Simulation summary

## trigonal niobium chromium tantalum carbide (NbCr2Ta3C6) in P3
LDA results
remark: doubtful: it includes the strain energy of another functional's geometry
formation energy: 0.05 eV per atom

## rhombohedral CsGeBr3 in R3m
LDA results
orientationally averaged effective hole mass (harmonic average): 0.031 m0

## trigonal CaH12O6Br2 in P321, +1% uniaxial strain along [0001]
MACE-MPA-0 (machine-learned potential) results
strain energy per atom: 0.088 meV per atom
σ (uniaxial, tension positive): 0.246 GPa

## MnCoPd3Cu3 in P-4m2
SevenNet-l3i5 (machine-learned potential) results
formation energy: -0.08 eV per atom

## rhombohedral CdMnSeTe in R3m, spins alternating (10-10) planes
PBE results
net magnetization: 0.00 μB/atom

## CoNi3Ge4 in R3
LDA results
density of states at the Fermi energy: 0.601 states/eV per atom

## monoclinic indium aluminum nitride (InAl3N4) in Cm, +1% uniaxial strain along [001]
PBEsol results
maximum distance from N to its first-shell neighbors: 2.122 Å
mean ε_trans: -0.264 %

## AlB2-type HfB2, at 16 GPa
AM05 results
V/N: 9.2 A^3/atom
experimental value: HfB2 (P6/mmm) at ambient pressure: volume 9.90 Å³/atom (diffraction)

## cubic intermetallic Co2CuSn in F-43m, at 1.5 GPa
r2SCAN results
DOS near EF (about ±0.2 eV): 1.123 states/eV per atom
avg. Fermi velocity vF: 2.817 10⁵ m/s
spin polarization around the Fermi energy: -75.19 %
maximum local spin moment: 1.711 μB

## tetragonal PbHfO2S in P4/mmm, at 5 GPa
PBE results
V/N: 17.1 A^3/atom

## Mo3SnS4Se4 in Pmm2
PBE+D3(BJ) results
formation energy: -0.55 eV per atom

## rhombohedral scandium aluminum oxide (ScAlO3) in R3c
RPBE results
V/N: 10.2 A^3/atom
experimental value: ScAlO3 (Pnma): volume 9.30 Å³/atom (293 K, diffraction)

## Sc2Ti2O7 in C2/m, +1.5% uniaxial strain along [100], other dimensions held
PBEsol results
remark: doubtful
orientationally averaged effective hole mass (harmonic average): 1.388 m0

## cubic yttrium iron nickel carbide (YFeNi4C8) in F-43m
PBE+rVV10L results
remark: doubtful: it includes the strain energy of another functional's geometry
formation energy: 0.83 eV per atom

## tetragonal Na4Cd2CS2 in P4/mmm
PET-OMat-S (machine-learned potential) results
formation energy: -0.08 eV per atom

## trigonal CSi5 in P3m1
PBEsol results
elastic constant C33: 264.7 GPa
elastic constant C44: 55.18 GPa
νH: 0.267
empirically estimated Vickers hardness: 8.415 GPa
longitudinal sound speed in the polycrystalline material: 8.304 km/s
polycrystalline transverse sound velocity: 4.679 km/s